DFT results

We ran DFT (PBEsol) on NpRh2Ge2 (I4/mmm) (+1.5% biaxial strain in the (110) plane, other dimensions held) and found that its average nearest-neighbor distance is 2.588 Å, its shortest bond length from Np to its first coordination sphere is 3.138 Å and its longest Np bond length in the first coordination shell is 3.340 Å. When WAu4 (I4/m) is calculated with DFT (PBEsol), the incompressibility is 207 GPa. We ran DFT (r2SCAN) on Ta2GaC MAX phase (-1% biaxial strain in the (0001) plane) and found that its DOS near E_F (about ±0.2 eV) is 0.339 states/eV per atom, its ΔE vs. the undeformed cell is 2.437 meV/atom and its average in-plane stress (σ_xx + σ_yy)/2 (tensile > 0) is -3.247 GPa. Measurements on unstrained Ni3Al (cubic Cu3Au type (L1_2), Pm-3m) find an ordered moment of 0.075 μB (for Ni, magnetisation). We ran DFT (r2SCAN) on gamma′-Ni3Al (Pm-3m) (-1.6% uniaxial strain along [111]) and found that its DOS near E_F (about ±0.2 eV) is 0.579 states/eV per atom, its mean Fermi velocity ⟨v_F⟩ is 3.156 10⁵ m/s, its spin polarisation of the electronic states near the Fermi level is -64.47 % and its largest atomic spin magnetic moment is 0.323 μB.